Calculated properties

Within GGA-PBEsol, KScS2 (space group C2) (remark: doubtful) is found to have an orientationally averaged effective hole mass (harmonic average) of 2.538 m_0.
Pb5S3SeTe (space group R3m) was studied in r²SCAN (remark: doubtful), where its orientationally averaged effective hole mass (harmonic average) equals 0.155 m_0.
Within rVV10, SiCl4 (space group I-43m) (at p = 2 GPa) is found to have an orientationally averaged effective hole mass (harmonic average) of 1.445 m_0.
Within r²SCAN, β-Mg2V2O7 (biaxially strained by -3% in the (001) plane) (remark: doubtful) is found to have an orientationally averaged effective hole mass (harmonic average) of 3.071 m_0.
Within r²SCAN, BiO2 (space group C2/c) (biaxially strained by +3% in the (001) plane) (remark: doubtful) is found to have an orientationally averaged effective hole mass (harmonic average) of 1.992 m_0 and a strain energy of 12.24 meV atom⁻¹.
C6H5IN2 (space group P-1) was studied in rVV10 (remark: doubtful), where its orientationally averaged effective hole mass (harmonic average) equals 2.878 m_0.
Within TASK, 3R-MoS2 (space group R3m) is found to have an orientationally averaged effective hole mass (harmonic average) of 0.737 m_0. As measured, MoS2 (2H, P63/mmc) has a hole mass of 0.8 m_e (in the basal plane, 20 K, ARPES).
Ag2MnWO6 (space group R3) was studied in mBEEF, where its orientationally averaged effective hole mass (harmonic average) equals 1.960 m_0, its maximum local spin moment equals 2.814 Bohr magnetons and its median photon energy of the optical transitions equals 4.358 eV.